{"formula": "Hf5TaCN5", "sg": "P3m1", "case": "point defect W_{Ta}, 1-in-4 replacement", "xc": "r2SCAN+rVV10", "remark": "doubtful: the cells may differ in a second way, such as a distortion that only some of them made, so their differences needn't come from the stated change", "D(E) averaged from about 0.4 eV below to about 0.4 eV above EF [states/eV per atom]": 0.229}
{"formula": "Ga4TeSe3", "sg": "P2/m", "case": "2D sheet, 2L", "xc": "r²SCAN", "valence band maximum below the vacuum level [eV]": 5.68}
{"formula": "Janus PtSSe", "sg": "P3m1", "case": "2D sheet, 5L", "xc": "PBE+D3(BJ)", "mean NN distance [Å]": 2.448, "thickness between the outermost atoms [Å]": 21.58, "average interlayer distance d [Å]": 4.764}
{"formula": "intermetallic PdNi", "sg": "R-3m", "case": "point defect In_{Pd}, In doping level: 25%", "xc": "LDA", "remark": "doubtful", "total spin magnetic moment of the cell [μB]": 1.868}
{"formula": "CdGeNAs", "sg": "P3m1", "case": "neutral N interstitial, 36-atom cell, from the pure elements", "xc": "PET-OMat-S (machine-learned potential)", "defect formation enthalpy ΔHf [eV]": 1.33}
{"formula": "intermetallic WMo", "sg": "Cmmm", "case": "(100) slab, film 11.0 angstroms in thickness", "xc": "vdW-DF-cx", "D(E) averaged from about 0.2 eV below to about 0.2 eV above EF [states/eV per atom]": 0.876}
{"formula": "sodium manganese arsenide (NaMnAs)", "sg": "P4/nmm", "observed": "ordered moment = 4.01 μB (powder, for Mn, 14 K, neutron diffraction)", "xc": "GGA-PBE", "largest local magnetic moment (spin contribution) [μB]": 3.432}
{"formula": "scandium aluminum nitride (ScAlN2)", "sg": "I41/amd", "case": "(001) slab, film 8.3 angstroms in thickness", "xc": "BLYP", "electron affinity χ [eV]": 2.08}
{"formula": "indium gallium telluride (InGaTe2)", "sg": "R-3m", "case": "point defect Zn_{In}, 1-in-7 replacement", "xc": "PET-OMat-S (machine-learned potential)", "substitution energy [eV]": 0.24}
{"formula": "intermetallic LiRhAl2", "sg": "Fm-3m", "case": "point defect Al_{Rh}^{0}, 32-atom host supercell, chemical potentials taken from the elemental phases", "xc": "LAK", "remark": "doubtful: it includes the strain energy of another functional's geometry", "defect formation enthalpy ΔHf [eV]": 2.10}
{"formula": "Zr2CN", "sg": "R-3m", "xc": "GGA-PBEsol", "D(E) averaged from about 0.4 eV below to about 0.4 eV above EF [states/eV per atom]": 0.254}
{"formula": "orthorhombic NiGe", "case": "(001) slab, film 5.7 angstroms in thickness", "xc": "PET-OMat-S (machine-learned potential)", "specific surface energy [J/m2]": 1.18}
{"formula": "indium gallium phosphide (InGaP2)", "sg": "P3m1", "xc": "GGA-PBEsol", "heat of formation [eV/atom]": -0.26}
{"formula": "hafnium zirconium oxide (Hf3ZrO8)", "sg": "P2/m", "case": "point defect V_{O}^{0} (site 4 of 4), supercell of 24 atoms", "xc": "GGA-PBE", "average outward breathing displacement of the defect's nearest neighbours [Å]": -0.016, "maximum host-atom displacement Δr_max [Å]": 0.056}
{"formula": "Si2CGe", "sg": "Cm", "case": "(010) slab, film 8.6 angstroms in thickness", "xc": "GGA-PBE", "specific surface energy [J/m2]": 0.92}
{"formula": "SiGe", "sg": "P1", "case": "point defect V_{Ge}^{0} (site 6 of 6), Ge-rich case, periodic cell with 24 atoms", "xc": "PET-OMat-S (machine-learned potential)", "defect formation enthalpy ΔHf [eV]": 2.39}